Computed values

Compound	Symmetry	Case	Theory	Remark	Result	experiment
Hf2GeSiO8	I-4	-	DFT-r2SCAN	-	ρ 8.147 g/cm³; mean nearest-neighbour distance 1.781 angstrom; lattice parameter a 4.780 angstrom; cell length c 10.45 angstrom	-
CdHgSSe	P3m1, No. 156	(0001) plane strained biaxially by -3%	DFT-PBEsol	-	energy relative to the unstrained structure 14.12 meV atom⁻¹; average of the two in-plane principal stresses (tension taken as positive) -2.728 GPa	-
GeO8SiZr2	I-4, No. 82	[100] axis strained uniaxially by +0.8%	DFT-PBE	-	energy relative to the unstrained structure 0.516 meV atom⁻¹; stress along the uniaxial loading direction (positive for tension) 2.197 GPa	-
hafnium oxide (HfO2)	P42/nmc, No. 137	pressurized to 2 GPa	DFT-PBE	-	softest optical mode frequency at q = 0 (negative if unstable) 61.97 1/cm; ε∞ (isotropic average) 5.035; polarization-averaged long-wavelength refractive index 2.244; double refraction (ne − no) -0.112	HfO2 (phase not stated) at ambient pressure: electronic permittivity 4 (refractive index squared), refractive index 1.95 (infrared)
hafnium zirconium titanium oxide (HfZrTi2O8)	Pm, No. 6	[001] axis strained uniaxially by -2%	MACE-MPA-0+D3(BJ) (machine-learned potential)	-	energy relative to the unstrained structure 0.932 meV atom⁻¹; stress along the uniaxial loading direction (positive for tension) -0.753 GPa	-
Bi3SbTe6	-	sheet, isotropic in-plane strain of +2%	PET-OMat-S (machine-learned potential)	-	energy relative to the unstrained structure 5.075 meV atom⁻¹; average in-plane stress (tensile positive) 1.172 N/m	-
AlAsGaN	P3m1, No. 156	(0001) plane strained biaxially by -2%	DFT-PBE	-	mean atomic volume 16.4 Å3/atom	-
Co-Ni-Al compound CoNiAl	Cm, No. 8	(001) plane strained biaxially by -2%	DFT-PBE	-	calculated bandgap energy 0.00 eV	-
C3Cr2SiTi2	P3m1, No. 156	-	SevenNet-0 (machine-learned potential)	-	formation energy per atom -0.47 eV/atom	-
hafnium nickel silicide (HfNiSi)	F-43m, No. 216	-	PET-OMat-S (machine-learned potential)	-	B0 160 GPa	-
Cd3SeTe2	Imm2, No. 44	at the lattice parameters of Hg3SeTe2	PET-OMat-S (machine-learned potential)	-	B0 33 GPa	-
copper vanadium oxide (Cu2V2O7)	C2/m, No. 12	-	DFT-PBE	-	direction-averaged hole mass mh (harmonic mean) 3.500 m_0; largest local spin magnetic moment μ_spin 0.494 μB	Cu2V2O7 (Fdd2): ordered moment 0.84 μB (for Cu, 5 K, neutron powder diffraction)
cesium manganese phosphide (CsMn2P2)	I4/mmm, No. 139	ISPIN = 1	DFT (LDA)	-	N(E) within ~0.4 eV of EF 1.363 states/eV per atom	-
Au-Cu-Sn compound Au3CuSn4	P-3m1, No. 164	-	DFT-PBE	doubtful: it includes the strain energy of another functional's geometry	formation energy per atom -0.14 eV/atom	-
anatase (O2Ti)	-	-	DFT-PBEsol	-	conduction-band effective mass 0.56 m_0	electron mass 1 m_e (anatase, smallest effective mass, slightly oxygen-deficient)
Ga2Al2AsSb3	R3m	-1.5% biaxial strain in the (0001) plane	MACE-MPA-0 (machine-learned potential)	-	mean atomic volume 27.8 Å3/atom	-
zinc-blende SeZn	-	(001) plane strained biaxially by -1%	DFT-PBEsol	-	ρ 5.394 g/cm³; mean nearest-neighbour distance 2.435 angstrom; shortest Zn–neighbor distance in the first coordination shell 2.435 angstrom; distance from Zn to its farthest first-shell neighbor 2.435 angstrom; strain perpendicular to the (001) plane 1.199 %	unstrained SeZn (cubic, F-43m): density 5.26 g/cm³
zinc-blende CdTe	F-43m, No. 216	-	DFT-PBEsol	-	B0 42 GPa	bulk modulus 42 GPa (cubic ZnS type, mean cation polyhedral modulus, equals crystal's by symmetry)
gold chloride (AuCl)	-	sheet	DFT-PBE	doubtful	CBM depth below vacuum 3.58 eV	-
MnNiF4	Cmmm	-2.4% uniaxial strain along [100]	DFT-r2SCAN	-	net magnetization 0.50 μB per atom	-
ordered Sn0.4Si0.6	R-3m, No. 166	at the lattice parameters of Ge2Si3	DFT-r2SCAN	-	N(E) within ~0.2 eV of EF 0.122 states/eV per atom	-
ordered Hf0.25Ti0.75O2	Cm, No. 8	(100) plane strained biaxially by -0.5%	DFT-PBE	-	calculated bandgap energy 2.78 eV	-
bismuth arsenide (BiAs)	R3m, No. 160	-	DFT-PBEsol	-	mean atomic volume 27.1 Å3/atom	-
ordered Hf0.5Zr0.5C	R-3m, No. 166	(0001) plane strained biaxially by -3.6%	SevenNet-0 (machine-learned potential)	-	energy relative to the unstrained structure 48.87 meV atom⁻¹; average of the two in-plane principal stresses (tension taken as positive) -17.52 GPa	-